[PBE] TlH2F in P4/mmm, on the lattice of InH2F: mean density of states in a window of roughly ±0.2 eV centred on E_F = 0.085 states/eV per atom
[LDA] Hf4Zr3Mn in Pmm2, +2.25% shear strain between [001] and [010]: mean density of states in a window of roughly ±0.2 eV centred on E_F = 1.068 states/eV per atom, degree of spin polarisation around E_F = 4.58 %, largest on-site spin moment = 3.079 μB
[PBE+rVV10L] C15 Laves phase Pd2Ba in Fd-3m, under biaxial strain of +1.6% in the (001) plane (remark: doubtful): mean density of states in a window of roughly ±0.2 eV centred on E_F = 0.227 states/eV per atom
[PBEsol] Fe2PCl, two-dimensional (2D) nanosheet, uniaxial ε = +1% along the shortest lattice translation (remark: doubtful: the cells may differ in a second way, such as a distortion that only some of them made, so their differences needn't come from the stated change): mean density of states in a window of roughly ±0.2 eV centred on E_F = 0.673 states/eV per atom, degree of spin polarisation around E_F = -3.42 %, largest on-site spin moment = 2.156 μB, strain energy E_s = -2.564 meV/atom, uniaxial stress as force per unit width (positive for tension) = -1.528 N/m
[LAK] NbHfLaNaO6 in F-43m: mean density of states in a window of roughly ±0.2 eV centred on E_F = 0.272 states/eV per atom
[PBEsol] TiHfN2 in P-3m1, using the HfMoN2 cell parameters: mean density of states in a window of roughly ±0.2 eV centred on E_F = 0.532 states/eV per atom, mean magnitude of the group velocity on the Fermi surface = 4.242 10⁵ m/s
[PBE+D3(BJ)] ScNbS4 in P-6m2: mean density of states in a window of roughly ±0.2 eV centred on E_F = 0.622 states/eV per atom
[PW91] NiFe in R-3m, +1% uniaxial strain along [0001]: mean density of states in a window of roughly ±0.2 eV centred on E_F = 0.901 states/eV per atom, mean magnitude of the group velocity on the Fermi surface = 3.553 10⁵ m/s, degree of spin polarisation around E_F = -44.43 %, largest on-site spin moment = 2.406 μB [observed: unstrained NiFe (alloy, Fm-3m): ordered moment = 2.6 μB (for Fe, neutron diffuse scattering)]
[PBE] Cd3S2Se in P-3m1 (remark: doubtful): mean density of states in a window of roughly ±0.2 eV centred on E_F = 0.089 states/eV per atom
[PBE] ZrSb2 in Fddd, (100) biaxial strain, ε_∥ = -2.25%, ε_⊥ = 0: mean density of states in a window of roughly ±0.2 eV centred on E_F = 0.628 states/eV per atom, average of the two in-plane principal stresses (tension taken as positive) = -5.351 GPa
[LDA] SnHfSe3Te in Cm, under biaxial strain of +2% in the (100) plane: mean density of states in a window of roughly ±0.2 eV centred on E_F = 0.397 states/eV per atom
[PBEsol] NaAu2 in Fd-3m, -0.75% axial strain in the [110] direction: mean density of states in a window of roughly ±0.2 eV centred on E_F = 0.227 states/eV per atom, strain energy E_s = 0.234 meV/atom, uniaxial tensile stress (negative in compression) = -0.768 GPa
[AM05] Sn3Co2Fe in Cmmm: mean density of states in a window of roughly ±0.2 eV centred on E_F = 1.067 states/eV per atom, degree of spin polarisation around E_F = -61.89 %, largest on-site spin moment = 1.377 μB
[PBEsol] TiSi in Cmmm, +1% axial strain in the [010] direction: mean density of states in a window of roughly ±0.2 eV centred on E_F = 0.575 states/eV per atom, strain energy E_s = 0.587 meV/atom, uniaxial tensile stress (negative in compression) = 1.091 GPa
[TPSS] Sn2AsI in R-3m, at 1.5 GPa (remark: doubtful): mean density of states in a window of roughly ±0.2 eV centred on E_F = 0.135 states/eV per atom
[LDA] NbTaZr2S4Se4, two-dimensional (2D) nanosheet (remark: doubtful): mean density of states in a window of roughly ±0.2 eV centred on E_F = 0.495 states/eV per atom
[RPBE] Pb3SiSe in P3m1: mean density of states in a window of roughly ±0.2 eV centred on E_F = 0.335 states/eV per atom
[PBE+D3(BJ)] SnVS3Se in P3m1: mean density of states in a window of roughly ±0.2 eV centred on E_F = 0.415 states/eV per atom, degree of spin polarisation around E_F = 73.76 %, largest on-site spin moment = 1.152 μB
[rev-vdW-DF2] ZrN in P63/mmc, +1% uniaxial strain along [0001]: mean density of states in a window of roughly ±0.2 eV centred on E_F = 0.282 states/eV per atom, strain energy E_s = 1.885 meV/atom, uniaxial tensile stress (negative in compression) = 4.636 GPa
[LDA] AlInSe3 in P6_3/mmc (remark: doubtful): mean density of states in a window of roughly ±0.2 eV centred on E_F = 0.018 states/eV per atom
[PW91] NiIrMn6 in P-6m2, using the Mn6IrPt cell parameters: mean density of states in a window of roughly ±0.2 eV centred on E_F = 0.837 states/eV per atom
[LDA] NiPtFeMn in Pmmm: mean density of states in a window of roughly ±0.2 eV centred on E_F = 1.283 states/eV per atom, degree of spin polarisation around E_F = -15.10 %, largest on-site spin moment = 2.999 μB
[PBEsol] ZrTi4N5 in I4/m, -3% uniaxial strain along [100]: mean density of states in a window of roughly ±0.2 eV centred on E_F = 0.412 states/eV per atom, strain energy E_s = 15.02 meV/atom, uniaxial tensile stress (negative in compression) = -16.77 GPa
[r2SCAN] BiAg2Sb in P-6m2: mean density of states in a window of roughly ±0.2 eV centred on E_F = 0.416 states/eV per atom, mean magnitude of the group velocity on the Fermi surface = 8.212 10⁵ m/s